Calculated properties

When ordered CuSn0.5Ge0.5O3 (Pmm2, no. 25) is calculated with DFT (PBEsol) (remark: not the ground state; doubtful: it includes the strain energy of another functional's geometry), the energy of formation is -1.05 eV per atom.
When CV2 (P-3m1) is calculated with PBEsol+DMFT, the largest lasting moment of a d shell in the paramagnet is 0.111 μB, the largest instantaneous moment of a d shell is 1.770 μB and the mass enhancement of the quasiparticles is 1.213.
When Be3CdZn2S6 (P3m1) is calculated with G0W0+BSE, the binding energy of the lowest direct exciton is 0.338 eV, the energy of the lowest bright exciton is 3.143 eV and the refractive index at 589 nm with excitons is 2.376.
When Al4As7In3 (R3m, no. 160) is calculated with PET-OMAD-S (machine-learned potential), the lowest optical phonon at the zone centre (negative if imaginary) is 27.48 cm⁻¹, the mean lattice thermal conductivity at 300 K is 14.36 W/(m K), the lattice thermal conductivity across the c axis at 300 K is 16.84 W/(m K), the lattice thermal conductivity along the c axis at 300 K is 9.388 W/(m K) and the mean lattice thermal conductivity at 300 K with a single isotope of each element is 14.37 W/(m K).
When ordered InAs0.8Sb0.2 (I-4m2, no. 119) is calculated with optB86b-vdW, the calculated band gap is 0.00 eV.
We ran BEEF-vdW on Cd3Hg2MgS6 (P3m1, no. 156) (+0.8% uniaxial strain along [11-20]) and found that its energy relative to the unstrained cell is 0.192 meV/atom and its uniaxial stress, positive in tension is 0.347 GPa.
We ran r2SCAN+rVV10 on GeAs2Te4 (R-3m) (+2.4% biaxial strain in the (0001) plane, other dimensions held) and found that its mean distance to the nearest neighbour is 2.907 Å, its shortest distance from As to its first shell of neighbours is 2.859 Å and its longest distance from As to its first shell of neighbours is 3.034 Å.
When NiP2 (Pnnm) is calculated with r2SCAN meta-GGA, the volume is 13.7 Å³ per atom. Measurements on NiP2 (C2/c) find a volume of 14.50 Å³/atom (diffraction).
We ran DFT (PBEsol) on Ta4Pd (I4/mmm) and found that its density of states within about 0.2 eV of the Fermi level is 0.997 states/eV per atom, its shear modulus (Hill average) is 53.10 GPa, its Young's modulus (Hill average) is 147.2 GPa, its elastic constant C11 is 266.7 GPa, its elastic constant C12 is 219.1 GPa and its elastic constant C13 is 173.6 GPa.
When Ga2GeO4 (Ama2, no. 40) is calculated with DFT-LDA (remark: doubtful: it includes the strain energy of another functional's geometry), the energy of formation is -1.79 eV per atom.
When SnTi5 (Cmmm, no. 65) is calculated with HSE06 hybrid DFT, the lowest optical phonon at the zone centre (negative if imaginary) is 138.7 cm⁻¹.
When AuC2K (P4/mmm, no. 123) is calculated with DFT-LDA, the energy of formation is 0.30 eV per atom.
We ran r2SCAN meta-GGA on ordered Mg0.5Zn0.5O (P4/mmm, no. 123) (+1% uniaxial strain along [110], other dimensions held) and found that its energy relative to the unstrained cell is 0.746 meV/atom and its uniaxial stress, positive in tension is 2.633 GPa.
We ran HSE06 hybrid DFT on ordered Sr0.75Ca0.25O (Cmmm, no. 65) and found that its calculated smallest direct gap is 4.820 eV.
When CuPdSc (I4mm, no. 107) is calculated with PET-MAD-S 1.6 (machine-learned potential), the lowest optical phonon at the zone centre (negative if imaginary) is 136.3 cm⁻¹.
We ran r2SCAN meta-GGA on HfVSi2O7 (C2) (at 4.5 GPa) and found that its net moment is 0.27 μB per atom.
When GaIn2Sn3Sr2Zn2 (C2, no. 5) is calculated with HSE06 hybrid DFT, the calculated band gap is 0.00 eV.
We ran PET-MAD-S 1.6 (machine-learned potential) on AsCl5Fr2 (I4mm, no. 107) (+1.5% biaxial strain in the (001) plane, other dimensions held) and found that its energy relative to the unstrained cell is 2.684 meV/atom and its mean in-plane stress, positive in tension is 0.673 GPa.
When AlInS3 (Cmc21, no. 36) is calculated with DFT-LDA, the hole mass (harmonic mean over directions) is 0.756 m_e, the shear modulus (Hill average) is 17.16 GPa, the Young's modulus (Hill average) is 45.32 GPa and the Poisson's ratio (Hill average) is 0.320.
We ran r2SCAN+D3(BJ) on orthorhombic tridymite (O2Si) (C2221, no. 20) (at 1.5 GPa) and found that its calculated band gap is 6.51 eV. Experimentally, O2Si (amorphous, fused silica) at ambient pressure has a band gap of 9.0 eV (298 K).
We ran optB88-vdW on GeSiSn (Imm2, no. 44) and found that its energy of formation is 0.47 eV per atom.
We ran PET-OMat-S (machine-learned potential) on MgO (P3m1, no. 156) and found that its volume is 12.2 Å³ per atom. When MgO (Fm-3m) is measured, the volume is 9.34 Å³/atom (diffraction).
When CuPt (P4/mmm, no. 123) is calculated with AM05 (remark: without LO-TO splitting), the top optical phonon is 242 cm⁻¹.
We ran SOGGA on NiTe5 (P2/m, no. 10) and found that its volume is 26.0 Å³ per atom.
We ran LDA (VWN) on Ge2Hf (Fddd, no. 70) and found that its density of states within about 0.2 eV of the Fermi level is 0.336 states/eV per atom.
We ran DFT (PBEsol) on Cs2NaCdF6 (Fm-3m) (+3.6% biaxial strain in the (001) plane, other dimensions held) and found that its density of states within about 0.2 eV of the Fermi level is 0.882 states/eV per atom, its energy relative to the unstrained cell is 10.61 meV/atom and its mean in-plane stress, positive in tension is 2.381 GPa.
When Hf4N (Pm-3m, no. 221) is calculated with r2SCAN meta-GGA, the volume is 18.2 Å³ per atom.
We ran r2SCAN meta-GGA on As2CsMg4P (P4/mmm, no. 123) (+1% biaxial strain in the (100) plane) and found that its lattice constant c is 10.84 Å, its density is 3.181 g/cm³, its mean distance to the nearest neighbour is 2.789 Å, its shortest distance from P to its first shell of neighbours is 2.750 Å, its longest distance from P to its first shell of neighbours is 2.766 Å and its strain normal to the (100) plane is -0.274 %.
When KZn4P2As (P4/mmm) is calculated with PBEsol+SOC, the volume is 20.2 Å³ per atom.
When HfO3Sr (Cmcm, no. 63) is calculated with HSE06 hybrid DFT, the density is 7.725 g/cm³, the mean distance to the nearest neighbour is 2.171 Å, the lattice constant a is 3.208 Å, the lattice constant b is 10.83 Å, the lattice constant c is 7.771 Å and the mean distance from the Sr site to its 8 nearest neighbours is 2.621 Å. Experimentally, HfO3Sr (orthorhombic perovskite, Pnma) has a density of 7.6 g/cm³.
We ran rev-vdW-DF2 on CsLiSnCl6 (P312) and found that its mean electron mass is 1.07 electron masses.
When Ge2Si4Ta2Zr (C222, no. 21) is calculated with r2SCAN meta-GGA, the electron-phonon coupling constant λ is 0.264 and the electrons' mean free path at 300 K is 16.25 nm.